Formula	Space group	measured	Theory	Shear modulus G [GPa]	Elastic modulus (E) [GPa]	Lateral contraction ratio ν	ρ_calc [g/cc]	Incompressibility K [GPa]	Universal anisotropy
YPt4Ag	F-43m	-	DFT (r2SCAN)	78.0	205	0.32	15.2	185	0.20
Bi5Se8	F-43m	-	r2SCAN+rVV10	4.4	12.6	0.43	6.49	31.2	0.09
2H-CuFeO2	P63/mmc	CuFeO2 (R-3m): bulk modulus 148 GPa (powder, high-pressure X-ray diffraction); CuFeO2 (delafossite, R-3m): density 5.41 g/cm³	r2SCAN+U	52.6	142	0.35	5.50	149	2.6
La6Ge2Te3Se	C2/m	-	r2SCAN+rVV10	34.5	87.3	0.26	6.24	61.6	1.7
HfZr3Si2	Fmm2	-	DFT (r2SCAN)	99.4	240	0.21	7.33	136	0.12
pyrite-type CdSe2	-	-	r2SCAN+rVV10	22.5	60.1	0.33	6.14	60.5	0.05
Zr3RuIr2Ga3	P-62m	-	DFT (r2SCAN)	74.4	196	0.32	10.6	174	0.22
Sc6RuIr5	Cmmm	-	DFT (r2SCAN)	87.9	226	0.29	11.2	177	0.00
ZrNi2P2	I4/mmm	-	DFT (r2SCAN)	64.9	175	0.35	6.97	189	0.54
Ba2MgPd4Ge3	P-4m2	-	DFT (r2SCAN)	21.3	58.3	0.37	7.31	74.7	1.5
ThB2C	R-3m	-	DFT (r2SCAN)	129	314	0.22	8.89	185	0.41
Sr2Y2Sn2S	I4/mmm	-	DFT (r2SCAN)	30.6	75.5	0.23	4.51	46.8	0.83
Ta5Nb2Pt	C2/m	-	DFT (r2SCAN)	69.0	186	0.35	15.2	207	0.11
TaWO4	Cmmm	-	r2SCAN+U	77.8	210	0.35	9.88	232	6.0
Ca2Ga	Pnma	-	DFT (r2SCAN)	17.5	44.2	0.26	2.85	30.6	0.58
Ga3VO7	R3m	-	DFT (r2SCAN)	58.2	155	0.33	4.73	152	0.06
Mg2ZnAl	Amm2	-	DFT (r2SCAN)	28.2	72.4	0.29	3.14	54.3	0.76
Cu2FeCrO4	P-3m1	-	r2SCAN+U	58.4	157	0.34	5.54	158	2.5
CaGeSe2	Pm	-	r2SCAN+rVV10	23.3	59.4	0.27	4.49	43.0	2.1
NbVF6	P-1	-	r2SCAN+U	17.3	37.7	0.09	3.70	10.1	11
BaCaZnAs2	Cmc21	-	r2SCAN+rVV10	31.6	78.3	0.24	4.96	48.2	0.45
CaScIn6	P4/mmm	-	DFT (r2SCAN)	25.6	65.8	0.29	6.68	51.6	0.04
Pt5InGe	P4/mmm	-	DFT (r2SCAN)	70.0	189	0.35	16.9	211	0.40
Ba2BiFeSe5	Pnma	-	r2SCAN+rVV10	17.8	45.4	0.27	5.83	32.1	1.1
BaCu3	Pmmn	-	DFT (r2SCAN)	15.4	42.0	0.36	6.40	50.0	6.9
Y2HfO5	Pnma	-	DFT (r2SCAN)	75.2	195	0.30	6.61	160	0.12
Fe(CO3)(SO4)	P-1	-	r2SCAN+U+rVV10	16.0	40.0	0.25	2.85	24.3	3.3
ordered RuSn0.5Si0.5	P4/mmm	-	DFT (r2SCAN)	67.2	183	0.36	10	221	1.4
Ba2InO3F	P4/nmm	-	DFT (r2SCAN)	38.1	100	0.32	6.24	90.2	0.20
YMg2Au	Cmcm	-	DFT (r2SCAN)	23.2	62.1	0.34	6.10	64.0	4.0
Ti5VRh6	Immm	-	DFT (r2SCAN)	78.9	210	0.33	8.61	204	0.42
Sc8Ge3SiTe4	R-3m	-	DFT (r2SCAN)	44.8	111	0.24	4.97	71.8	0.50